Benchmark for Np(SeO3)2 (P21/c)

Volume: calculated: r2SCAN 14.77 Å³/atom; r2SCAN+U 14.8 Å³/atom | experiment: 14.45 Å³/atom (296 K, diffraction)